Simulation summary

According to PET-MAD-S 1.6 (machine-learned potential), Ru2Ge3 (P-4c2) has a volume of 15.3 Å^3/atom. As measured, it has a volume of 14.76 Å³/atom (diffraction). At the SevenNet-l3i5 (machine-learned potential) level, GeZnO2 (R-3m) shows a volume of 11.8 Å^3/atom.